First-principles data

lautite (CuAsS) (space group Pnma), +0.5% biaxial strain in the (010) plane; DFT-LDA; volume 18.6 Å³ per atom [expt.: unstrained CuAsS (Pnma): volume 19.35 Å³/atom (298 K, diffraction)]
ordered Ge0.25Si0.75 (space group Cm, monoclinic), ε_[001] = -2%, uniaxial; Tersoff (force field); volume 22.5 Å³ per atom
TiGe2 (space group Immm, orthorhombic); DFT (PBEsol); volume 15.7 Å³ per atom [expt.: TiGe2 (Fddd): volume 15.97 Å³/atom (diffraction)]
4H-SnSe2; PBE+D3(BJ); volume 25.6 Å³ per atom [expt.: SnSe2 (P-3m1): volume 25.74 Å³/atom (diffraction)]
B6N5P (space group Cm, monoclinic), -2.4% biaxial strain parallel to (001); MACE-MPA-0 (machine-learned potential); volume 6.7 Å³ per atom
Fe2CdO4 (space group I41/amd, tetragonal); MACE-MPA-0 (machine-learned potential) (remark: doubtful); volume 12.4 Å³ per atom
Zr4HfO10 (space group R-3m), +2% biaxial strain in the (0001) plane; DFT (PBEsol); volume 11.0 Å³ per atom
SnHfS4 (space group P-4m2, tetragonal), at 6 gigapascals; DFT (PBEsol); volume 19.5 Å³ per atom
CdAl2SnO6 (space group P-3m1), +0.75% biaxial strain in the (0001) plane; r2SCAN+D3(BJ); volume 11.5 Å³ per atom
GeSn2N4 (space group Pm, monoclinic); PET-OMat-S (machine-learned potential); volume 15.4 Å³ per atom
TiO2 (space group P3121, trigonal); GFN1-xTB (tight binding); volume 17.0 Å³ per atom [expt.: TiO2 (P42/mnm): volume 10.40 Å³/atom (diffraction)]
LiAgF4 (space group P21/c); PET-MAD-S 1.6+D3(BJ) (machine-learned potential); volume 12.7 Å³ per atom